formula & symmetry & system & observed & theory & result \\
\hline
beta-GaSe & P63/mmc & -0.8% biaxial strain in the (0001) plane & unstrained GaSe (P63/mmc): volume = 24.13 Å³/atom (diffraction) & PBE+D3(BJ) & volume 24.1 Å3/atom \\
BaAl₂SnO₆ & R32 & 3 GPa & - & HSE06@PBE & computed energy band gap 1.65 eV \\